crystal, symmetry, case, method, result, lab value
fluorite-type AuIn2, -, -1% uniaxial deformation along [001], DFT (r2SCAN), V/N 24 Å³/atom, unstrained AuIn2 (Fm-3m): volume = 22.91 Å³/atom (diffraction)
rutile germanium dioxide, -, -0.75% biaxial strain parallel to (001), DFT (r2SCAN), calculated direct band gap 2.349 eV, "unstrained GeO2 (rutile, P42/mnm): band gap = 4.68 eV (10 K, optical absorption)"
titanium aluminide, P4/mmm, periodic 3/3 multilayer, DFT-PBEsol, V/N 16 Å³/atom, -
cubic indium phosphide, F-43m, -, HSE06@PBE, calculated band gap 1.3 eV, "band gap = 1.34 eV (zincblende, 300 K)"